Calculated properties

When calcium zirconium oxide (space group P4/mbm) is calculated with MACE-MPA-0 (machine-learned potential), the mean atomic volume is 14 Å^3/atom. Measurements on CaZrO3 (Pm-3m) find a volume of 12.99 Å³/atom (diffraction).

When C10H10Au2Cl2N2S2 (space group P-1) is calculated with LDA (remark: doubtful), the reciprocal of the direction-averaged inverse hole effective mass is 5.518 mₑ.